First-principles data

Compound & Symmetry & System & Theory & Remark & Result & measured \\
\hline
tetragonal Ti2TaNi & P4/mmm & - & DFT (PBEsol) & doubtful: it relaxed to a cell whose proportions differ from the given one's by over 8% & density of states N(E) averaged over approximately E_F ± 0.2 eV 0.942 states/eV per atom; average v_F 3.005 10⁵ m/s; modulus of rigidity (Hill average) 35.89 GPa; VRH Young's modulus 100.3 GPa; elastic stiffness constant C11 243.7 GPa; elastic stiffness constant C12 110.4 GPa & - \\
hexagonal LaCu2Ag3 & P6/mmm & at the lattice parameters of LaPt2Ag3 & HSE03+SOC & - & calculated E_gap 0.00 eV & - \\
trigonal Zn2SSe & P3m1 & - & Stillinger-Weber (force field) & - & structural energy difference relative to the R3m form 0.00 meV per atom & - \\
tetragonal MgHgSe2 & I-42d & -2% axial strain in the [001] direction & PET-OMat-S (machine-learned potential) & - & lowest zone-centre optic mode frequency (negative when imaginary) 30.17 cm^-1 & - \\
rhombohedral AlN & R3m & - & DFT (PBEsol) & - & E − E_WZ 13.91 meV per atom & - \\
monoclinic Sr2ThCu2S5 & C2/m & - & MACE-MPA-0 (machine-learned potential) & - & modulus of rigidity (Hill average) 22.71 GPa; VRH Young's modulus 58.11 GPa; Poisson's ratio (Voigt–Reuss–Hill average) 0.279; v_L (polycrystal) 3.832 km/s; transverse wave speed c_T in a polycrystalline solid 2.120 km/s; Debye temperature Θ_D from the average sound velocity 247.9 K & - \\
rhombohedral Ag2SnGeBr6 & R3 & -4.5% axial strain in the [0001] direction & DFT (r2SCAN) & without LO-TO splitting & highest-frequency Γ mode without LO–TO splitting 199 cm^-1 & - \\
BaSnWO6 & P312 & - & DFT (r2SCAN) & - & lowest zone-centre optic mode frequency (negative when imaginary) 80.42 cm^-1; average high-frequency dielectric constant 3.779; zero-frequency electronic refractive index (directional average) 1.944; refractive index difference n_e − n_o -0.242 & - \\
orthorhombic In5As3Sb2 & Imm2 & - & DFT (r2SCAN) & without LO-TO splitting & highest-frequency Γ mode without LO–TO splitting 218 cm^-1 & - \\
trigonal HfSSe & P3m1 & - & rVV10 & - & density of states N(E) averaged over approximately E_F ± 0.4 eV 0.264 states/eV per atom & - \\
orthorhombic BaCaSnO4 & Cmcm & - & DFT (r2SCAN) & - & lowest zone-centre optic mode frequency (negative when imaginary) -157.9 cm^-1 & - \\
BeZnS2 & I-42d & - & DFT (PBEsol) & - & volume per atom 16.5 A^3/atom & - \\
tetragonal Pb2SnGeAs4 & I-4 & - & DFT (PBEsol) & doubtful: it relaxed to a cell whose proportions differ from the given one's by over 8% & volume per atom 26.9 A^3/atom & - \\
hexagonal ZrAgIn & P6_3/mmc & - & HSE12s & - & volume per atom 20.6 A^3/atom & - \\
orthorhombic Cd3ZnS2Te2 & Pmm2 & - & OFR2 & - & E_f -0.58 eV atom⁻¹ & - \\
Li2AcBSeS3 & Cm & - & DFT (PBEsol) & - & v_L (polycrystal) 4.799 km/s; transverse wave speed c_T in a polycrystalline solid 2.652 km/s; Debye temperature Θ_D from the average sound velocity 329.6 K & - \\
monoclinic AuAsO2 & P2_1/m & - & DFT (r2SCAN) & - & calculated E_gap 1.34 eV & - \\
Ga3BP3Sb & Amm2 & on the lattice of Al3BP3Sb & PET-OMat-S (machine-learned potential) & - & lowest zone-centre optic mode frequency (negative when imaginary) 67.88 cm^-1 & - \\
monoclinic MgSn2 & C2/c & - & N12 & - & density of states N(E) averaged over approximately E_F ± 0.2 eV 0.462 states/eV per atom & - \\
stannite-type Cu2CdSiTe4 & - & +1.5% biaxial strain in (001), no Poisson relaxation & hybrid DFT (HSE06) & - & lowest zone-centre optic mode frequency (negative when imaginary) 46.84 cm^-1 & - \\
LaLuZrGa2 & I-4m2 & - & r²SCAN+SOC & - & density of states N(E) averaged over approximately E_F ± 0.2 eV 0.983 states/eV per atom & - \\
tetragonal MoPt2Zn & P4/mmm & - & DFT (PBEsol) & without LO-TO splitting & highest-frequency Γ mode without LO–TO splitting 234 cm^-1 & - \\
white tin (Sn) & - & -3% axial strain in the [110] direction & GFN1-xTB (tight binding) & - & volume per atom 22.1 A^3/atom & unstrained Sn (I41/amd): volume = 27.05 Å³/atom (diffraction) \\
alpha-GeTe & R3m & +3% uniaxial strain along [11-20] & WC & - & strain-induced change in total energy 5.385 meV per atom; uniaxial stress σ (positive in tension) 2.277 GPa & - \\